DFT results

compound & space group & case & experiment & theory & remark & result \\
\hline
NbHf$_2$TiO$_8$ & Cm, No. 8 & [001] axis strained uniaxially by -1.2% & - & r2SCAN & - & V/N 13 Å3/atom \\
FeMn$_3$Nb$_4$ & Pmmm, No. 47 & ε$_{biax}$ = -1.6% in the (010) plane & - & r2SCAN & - & magnetic moment 0.1 μB/atom \\
Cu$_3$W$_2$Ti$_2$ & P3m1, No. 156 & - & - & PET-MAD-S 1.6 (machine-learned potential) & - & shear modulus (VRH average) 81.65 GPa; isotropic Young's modulus in the Voigt–Reuss–Hill (VRH) scheme 210.2 GPa; elastic stiffness constant C$_{11}$ 298.0 GPa; elastic stiffness constant C$_{12}$ 126.7 GPa; elastic stiffness constant C$_{13}$ 82.17 GPa; elastic stiffness constant C$_{33}$ 303.6 GPa \\
AgLi$_2$F$_3$ & P$\bar{3}$m1, No. 164 & - & - & PBEsol & - & V/N 10 Å3/atom \\
RbCaSbI6 & P312 & - & - & LDA & doubtful: it relaxed to a cell whose proportions differ from the given one's by over 8% & V/N 43 Å3/atom \\
La$_2$SiO$_5$ & C2/c, No. 15 & ε$_{biax}$ = +3% in the (001) plane & - & PBEsol & - & static k value 14 \\
Ga$_5$In$_3$P$_7$Sb & Pm, No. 6 & - & - & PBEsol+D3(BJ) & doubtful: it includes the strain energy of another functional's geometry & E$_{form}$ -0.2 eV atom⁻¹ \\
InAlCo$_4$Fe$_2$ & P4/nmm, No. 129 & - & - & PBEsol & - & E$_{form}$ -0.1 eV atom⁻¹ \\
Hf2N2Se & P63/mmc & +0.8% biaxial strain in the (0001) plane & - & PBEsol & - & hole conductivity effective mass (directional harmonic mean) 0.397 m_0; ΔE vs. the undeformed cell 1.918 meV per atom; half-trace of the in-plane stress tensor (compression negative) 2.809 GPa \\
Hf4VRuN4 & Cm & - & - & MACE-MPA-0 (machine-learned potential) & - & E$_{form}$ -1.3 eV atom⁻¹ \\
In$_2$Sb$_2$S$_3$Te$_3$ & P2/m, No. 10 & under +2.4% shear between [100] and [010] & - & HSE06+D3(BJ) & - & theoretical band-gap energy 0.0 eV \\
V$_2$SnHf$_2$S$_{10}$ & P$\bar{3}$m1, No. 164 & constrained to the Hf$_2$SnV$_2$Se$_{10}$ lattice & - & rVV10 & - & magnetic moment 0.1 μB/atom \\
Ga$_3$InN$_3$Sb & P3m1, No. 156 & - & - & PBEsol & without LO-TO splitting & highest optical phonon frequency at Γ 662 cm⁻¹ \\
Sb$_2$S$_7$ & P$\bar{1}$, No. 2 & - & - & HSE06+D3(BJ) & - & theoretical min. direct gap 1.994 eV \\
Zn$_2$Hg$_2$S$_3$Te & P4mm, No. 99 & - & - & r2SCAN & - & density 7.100 g cm⁻³; nearest-neighbor distance averaged over all atoms 2.486 angstrom; lattice parameter a 3.701 angstrom; lattice constant c 12.91 angstrom; average Zn-site bond length (first coordination sphere) 2.646 angstrom \\
InPO & C2/m, No. 12 & - & - & HSE06+D3(BJ) & - & CBM effective mass 0.26 m_0 \\
Ag & Fm$\bar{3}$m, No. 225 & - & shear modulus 30.3 GPa (293 K, isotropic aggregate), Young's modulus 80 GPa (fcc), Poisson's ratio 0.367 (isotropic), longitudinal speed of sound 3.65 km/s (isotropic) & HSE06 & - & DOS near E$_F$ (about ±0.2 eV) 0.237 states/eV per atom; average Fermi velocity 16.07 10⁵ m/s; shear modulus (VRH average) 28.67 GPa; isotropic Young's modulus in the Voigt–Reuss–Hill (VRH) scheme 77.58 GPa; polycrystalline Poisson's ratio ν (Hill average) 0.353; isotropic aggregate V$_P$ 3.533 km/s \\
TiRb$_2$Br$_5$ & P4/mmm, No. 123 & - & - & PBEsol & - & V/N 35 Å3/atom \\
Hg$_3$PbTe$_4$ & I$\bar{4}$2m, No. 121 & - & - & SevenNet-0 (machine-learned potential) & without LO-TO splitting & highest optical phonon frequency at Γ 119 cm⁻¹ \\
In2BiSe & Cmmm & - & - & HSE06 & - & theoretical band-gap energy 0.0 eV \\
AlCu$_5$Nb$_2$ & Pmmm, No. 47 & - & - & r2SCAN & - & density 7.919 g cm⁻³; nearest-neighbor distance averaged over all atoms 2.672 angstrom; lattice parameter a 3.746 angstrom; b-axis lattice constant 3.830 angstrom; lattice constant c 7.755 angstrom; ⟨d$_{NN}$⟩ (Cu site, 12-fold coordination) 2.701 angstrom \\
MnBr$_3$ & R$\bar{3}$, No. 148 & without spin polarization & - & optPBE-vdW & - & theoretical band-gap energy 0.0 eV \\
Ga$_5$FeOs$_4$ & P4/mmm, No. 123 & ε$_{biax}$ = +0.8% in the (110) plane & - & PBEsol & - & perpendicular strain ε$_⊥$ along the (110) normal -0.614 % \\
MnB$_4$ & Pnnm, No. 58 & - & MnB4 (C2/m): volume 7.33 Å³/atom (diffraction) & PET-OMat-S (machine-learned potential) & - & V/N 7 Å3/atom \\